formula & space group & functional & result & expt. \\
\hline
Au$_4$GaSn$_2$Sb & P2/m & r²SCAN & V$_{zz}$ at the Ga nucleus -3.68 ×10²¹ V/m²; asymmetry parameter η of the Ga EFG tensor 0.54; Ga NQCC (absolute value) 15.2 MHz; highest pure quadrupole resonance frequency of gallium 7.98 MHz; V$_{zz}$ at the Sb nucleus 4.43 ×10²¹ V/m²; asymmetry parameter η of the Sb EFG tensor 0.65 & - \\
Ag$_3$RuO$_4$ & P-1 & r²SCAN & V/N 13.2 A^3/atom & Ag3RuO4 (P4122): volume = 13.28 Å³/atom (293 K, diffraction) \\